{"compound": "RbYTe2", "space_group": "P6_3/mmc", "method": "r²SCAN+rVV10", "gap slope with pressure [meV/GPa]": -74.7, "theoretical gap slope with log volume [eV]": 2.36, "theoretical least direct gap slope with log volume [eV]": 0.19, "hydrostatic bulk modulus [GPa]": 31.6}
{"compound": "YCrTiO6", "space_group": "Cc", "method": "r²SCAN+U", "gap slope with pressure [meV/GPa]": -3.4, "theoretical gap slope with log volume [eV]": 0.50, "theoretical least direct gap slope with log volume [eV]": 0.47, "log moment slope with log volume": 0.73, "hydrostatic bulk modulus [GPa]": 149}
{"compound": "BaMoO4", "space_group": "I4_1/amd", "observed": "BaMoO4 (scheelite, I41/a): bulk modulus 56 GPa (high-pressure synchrotron powder X-ray diffraction)", "method": "r2SCAN", "gap slope with pressure [meV/GPa]": -6.8, "theoretical gap slope with log volume [eV]": 0.37, "theoretical least direct gap slope with log volume [eV]": -0.19, "hydrostatic bulk modulus [GPa]": 55.1}
{"compound": "Ba4Se3S", "space_group": "R-3m", "method": "r²SCAN+rVV10", "gap slope with pressure [meV/GPa]": -37.6, "theoretical gap slope with log volume [eV]": 1.58, "theoretical least direct gap slope with log volume [eV]": 2.04, "hydrostatic bulk modulus [GPa]": 42.1}
{"compound": "MnNb3O8", "space_group": "Cm", "method": "r²SCAN+U", "gap slope with pressure [meV/GPa]": -10.6, "theoretical gap slope with log volume [eV]": 1.75, "theoretical least direct gap slope with log volume [eV]": 0.80, "log moment slope with log volume": 0.21, "hydrostatic bulk modulus [GPa]": 165}
{"compound": "TiO(SO4)·H2O", "space_group": "P212121", "method": "r2SCAN", "gap slope with pressure [meV/GPa]": 25.7, "theoretical gap slope with log volume [eV]": -0.84, "theoretical least direct gap slope with log volume [eV]": -1.01, "hydrostatic bulk modulus [GPa]": 32.7}
{"compound": "CaVF5", "space_group": "C2/c", "method": "r²SCAN+U", "gap slope with pressure [meV/GPa]": -4.3, "theoretical gap slope with log volume [eV]": 0.35, "theoretical least direct gap slope with log volume [eV]": 0.35, "log moment slope with log volume": 0.08, "hydrostatic bulk modulus [GPa]": 80.7}
{"compound": "β-BaVSi2O7", "method": "r²SCAN+U", "gap slope with pressure [meV/GPa]": 1.2, "theoretical gap slope with log volume [eV]": -0.08, "theoretical least direct gap slope with log volume [eV]": 0.05, "log moment slope with log volume": 0.14, "hydrostatic bulk modulus [GPa]": 65.1}
{"compound": "Tl2CuAsO4", "space_group": "P2_1", "method": "r2SCAN", "gap slope with pressure [meV/GPa]": -48.6, "theoretical gap slope with log volume [eV]": 0.99, "theoretical least direct gap slope with log volume [eV]": 1.13, "hydrostatic bulk modulus [GPa]": 20.5}
{"compound": "Y2SiO5", "space_group": "Pnma", "observed": "Y2SiO5 (C2/c): bulk modulus 108 GPa (polycrystal, impulse excitation)", "method": "r2SCAN", "gap slope with pressure [meV/GPa]": 32.8, "theoretical gap slope with log volume [eV]": -5.25, "theoretical least direct gap slope with log volume [eV]": -1.30, "hydrostatic bulk modulus [GPa]": 160}
{"compound": "HgAsP", "space_group": "P3m1", "method": "r²SCAN+rVV10", "gap slope with pressure [meV/GPa]": -404, "theoretical gap slope with log volume [eV]": 10.1, "theoretical least direct gap slope with log volume [eV]": 2.12, "hydrostatic bulk modulus [GPa]": 24.9}
{"compound": "KPrTe4", "space_group": "P4/nbm", "method": "r²SCAN+rVV10", "remark": "4f levels left out", "gap slope with pressure [meV/GPa]": -20.4, "theoretical gap slope with log volume [eV]": 0.55, "theoretical least direct gap slope with log volume [eV]": 1.49, "hydrostatic bulk modulus [GPa]": 27.0}